Simulation summary

compound & space group & lab value & method & average volume per atom [A^3/atom] \\
\hline
triclinic Bi$_{8}$VSi$_{7}$O$_{28}$ & P1, #1 & - & r2SCAN meta-GGA & 14.0 \\
TaCoSi & Pnma & - & r2SCAN+rVV10 & 12.9 \\
cubic Mg$_{32}$Si$_{15}$Sb & Im$\bar{3}$m, #229 & - & r2SCANh & 21.4 \\
B11 TiCu & - & volume = 14.22 Å³/atom (diffraction) & r2SCAN meta-GGA & 14.1 \\
triclinic Zn$_{16}$Ge$_{15}$SiAs$_{8}$P$_{24}$ & P1, #1 & - & r2SCANh & 20.4 \\
monoclinic Gd$_{24}$ScGa$_{7}$O$_{48}$ & Cm, #8 & - & r2SCAN meta-GGA & 13.9 \\
tetragonal TiSnO$_{4}$ & P$\bar{4}$2$_{1}$m, #113 & - & r2SCAN meta-GGA & 11.2 \\
tetragonal Ti$_{3}$Re$_{2}$Cd & P4/mmm, #123 & - & r2SCAN meta-GGA & 16.3 \\